Simulation summary

* BaAu2 [Fd-3m]: DFT-PBE mean atomic volume 25.7 Å³ per atom [expt.: BaAu2 (P6/mmm): volume = 27.44 Å³/atom (diffraction)]
* CsRbO [R3m]: r2SCAN+rVV10 mean atomic volume 29.4 Å³ per atom
* TbNbO4 (terbium niobate) [C2/m]: DFT-r2SCAN mean atomic volume 13.3 Å³ per atom [expt.: TbNbO4 (C2/c): volume = 12.99 Å³/atom (296 K, diffraction)]
* Sr3SnS [Pnma]: DFT-PBE mean atomic volume 34.2 Å³ per atom
* K2Bi3Te6 [C2/m]: DFT-r2SCAN mean atomic volume 39.6 Å³ per atom
* monoclinic GeP [C2/m]: r2SCAN+rVV10 mean atomic volume 21.4 Å³ per atom [expt.: volume = 20.75 Å³/atom (90 K, diffraction)]
* K3HgI5 [Cmc21]: r2SCAN+rVV10 mean atomic volume 44.8 Å³ per atom
* HoPt2 [Fd-3m]: DFT-PBE mean atomic volume 18.8 Å³ per atom [expt.: volume = 18.19 Å³/atom (diffraction)]
* CsNaBr2 [P4/mmm]: r2SCAN+rVV10 mean atomic volume 37.7 Å³ per atom
* L12 Co3Pt: DFT-PBE mean atomic volume 12.3 Å³ per atom
* PrMgPt [P-62m]: DFT-r2SCAN mean atomic volume 22.9 Å³ per atom [expt.: volume = 22.48 Å³/atom (diffraction)]
* Mn2NbSn [Fm-3m]: DFT-r2SCAN mean atomic volume 16.6 Å³ per atom
* Y5Mg7Ga4Si2 [Pmm2]: DFT-r2SCAN mean atomic volume 21.7 Å³ per atom
* Be6Ti5N9 [R-3m]: DFT-r2SCAN mean atomic volume 8.2 Å³ per atom
* AgWF8 [P21]: r2SCAN+U mean atomic volume 14.1 Å³ per atom
* NaPt7Zn4 [I4/mmm]: DFT-r2SCAN mean atomic volume 14.6 Å³ per atom
* chalcopyrite zinc silicon arsenide: DFT-PBEsol mean atomic volume 21.3 Å³ per atom
* SmCo2Ge2 [I4/mmm]: DFT-PBE mean atomic volume 16.3 Å³ per atom
* Cs2UHfTe6 [Fm-3m]: r2SCAN+rVV10 mean atomic volume 38.2 Å³ per atom
* VOCl [Pmmn]: r2SCAN+rVV10 mean atomic volume 16.2 Å³ per atom [expt.: volume = 16.44 Å³/atom (diffraction)]
* SnO2 [Imm2]: DFT-HSE06 mean atomic volume 11.9 Å³ per atom [expt.: SnO2 (P42/mnm): volume = 11.92 Å³/atom (diffraction)]
* NaSrBi [Pnma]: r2SCAN+rVV10 mean atomic volume 33.1 Å³ per atom
* CaBe2AsP [Pnma]: DFT-r2SCAN mean atomic volume 16.3 Å³ per atom
* NaVO3 (sodium metavanadate) [Pnma]: DFT-PBE mean atomic volume 15.3 Å³ per atom [expt.: volume = 13.85 Å³/atom (diffraction)]
* CoV2O6 [C2/c]: r2SCAN+U mean atomic volume 20.9 Å³ per atom [expt.: CoV2O6 (C2): volume = 11.12 Å³/atom (diffraction)]
* GeF2 (germanium difluoride) [P212121]: r2SCAN+rVV10 mean atomic volume 15.2 Å³ per atom [expt.: volume = 16.73 Å³/atom (diffraction)]
* Cu2HgSiS4 [I-42m]: HSEsol mean atomic volume 18.8 Å³ per atom
* Sr7Mn2O11 [I4/mmm]: r2SCAN+U mean atomic volume 14.2 Å³ per atom
* Sb2O3 (antimony trioxide) [P-3m1]: DFT-PBE mean atomic volume 25.4 Å³ per atom [expt.: Sb2O3 (Fd-3m): volume = 17.34 Å³/atom (diffraction)]
* Na3GdMn2O6 [P-1]: DFT-PBEsol mean atomic volume 12.0 Å³ per atom
* BaCuZnP2 [I-4m2]: DFT-r2SCAN mean atomic volume 20.2 Å³ per atom
* BiIn2GaS6 [P21/m]: r2SCAN+rVV10 mean atomic volume 23.3 Å³ per atom